Calculated properties

BaCaNb$_2$O$_6$ (space group P4/mmm) | PW91 (remark: doubtful) | density of states within about 0.2 eV of the Fermi level: 0.251 states/eV per atom
KAgCl2 (space group P-3m1) | DFT (PBEsol) | theoretical band gap: 2.5 eV
BiAsTe$_2$ (space group P3m1) | PBE+D3(BJ) | energy of formation: -0.1 eV/atom
Ta$_2$O$_5$ (space group Cmmm), (001) biaxial strain, ε = -1.5% | HSE06@PBE | theoretical smallest direct gap: 4.489 eV; vs measured: unstrained Ta2O5 (Amm2): band gap = 4.0 eV (powder, diffuse reflectance)
NbWS4, sheet, +1.2% biaxial strain in its plane | DFT (PBE) | density of states within about 0.2 eV of the Fermi level: 0.430 states/eV per atom | energy relative to the unstrained cell: 3.789 meV/atom | mean in-plane stress, positive in tension: 1.784 N/m
Mg$_2$ZnO$_3$ (space group P$\bar{3}$m1) | PBE+D3(BJ) | hole mass (harmonic mean over directions): 1.108 m_e
rock-salt NaH | DFT (PBE) (remark: without LO-TO splitting) | top optical phonon: 497 cm-1; vs measured: highest zone-centre phonon = 500.3 cm⁻¹ (powder, zone-centre TO phonon)
Ge$_2$SbAsTe$_5$ (space group P3m1), -2.4% [1$\bar{1}$00] uniaxial strain | HSE06@PBE (remark: doubtful: the step to a band edge, which was taken from another method's bands, may not hold here) | theoretical smallest direct gap: 0.338 eV
PbCdSe$_2$ (space group R$\bar{3}$m) | DFT (PBEsol) | elastic constant C33: 86.57 GPa | elastic constant C44: 30.23 GPa | Poisson's ratio (Hill average): 0.325 | longitudinal speed of sound in a polycrystal: 3.486 km/s | transverse speed of sound in a polycrystal: 1.773 km/s | elastic Debye temperature: 201.7 K
CsCl-type MnRh | DFT (PBEsol) | density: 9.829 g/cm³ | mean distance to the nearest neighbour: 2.587 Å | lattice constant a: 2.988 Å | mean distance from the Mn site to its 8 nearest neighbours: 2.587 Å; vs measured: a = 3.051 Å (CsCl type (B2), X-ray diffraction)
TiRuTe (space group F$\bar{4}$3m), (111) biaxial strain, ε = +4.5% | rSCAN | mean electron mass: 0.72 m_e
YNbCS (space group R3m), at 6 GPa | DFT (r2SCAN) | volume: 15 Å³/atom
B6P (space group R-3m) | PET-OMAD-S (machine-learned potential) | volume: 9 Å³/atom
NaTl-type LiAl, (001) biaxial strain, ε = +1.5% | DFT (r2SCAN) | lowest optical phonon at the zone centre (negative if imaginary): 262.3 cm⁻¹
GeSi$_2$N$_4$ (space group Cc) | DFT (PBE) | volume: 10 Å³/atom
LaPb2TaO6 (space group R-3) | WC (remark: doubtful: it includes the strain energy of another functional's geometry) | energy of formation: -2.4 eV/atom
ordered Ga$_{0.5}$Al$_{0.5}$Bi (space group P$\bar{4}$m2), +2% [001] uniaxial strain | DFT (r2SCAN) | energy relative to the unstrained cell: 1.814 meV/atom | uniaxial stress, positive in tension: 0.939 GPa
2H-WSe$_2$ (space group P6$_3$/mmc) | GW (G0W0 from PBE) (remark: doubtful) | theoretical smallest direct gap: 2.344 eV; vs measured: smallest direct gap = 1.62 eV (spectroscopic ellipsometry)
CdZnIn4O8 (space group F-43m) | MS2 (remark: doubtful: it includes the strain energy of another functional's geometry) | energy of formation: -1.5 eV/atom
FeCoGeSi (space group P2$_1$), (001) biaxial strain, ε = +0.5% | DFT (PBE) | volume: 12 Å³/atom
ScAlN2 (space group I41/amd), -0.8% biaxial strain in the (001) plane | SevenNet-0 (machine-learned potential) | volume: 10 Å³/atom
WZ InP, (0001) biaxial strain, ε = -2% | DFT (PBEsol) | lowest optical phonon at the zone centre (negative if imaginary): 48.51 cm⁻¹
Hf$_2$AgIn (space group P4mm) | DFT (PBE) | density of states within about 0.2 eV of the Fermi level: 0.638 states/eV per atom | mean Fermi velocity: 3.683 10⁵ m/s
CuAg$_3$O$_2$ (space group R$\bar{3}$m) | DFT (PBEsol) | energy of formation: -0.1 eV/atom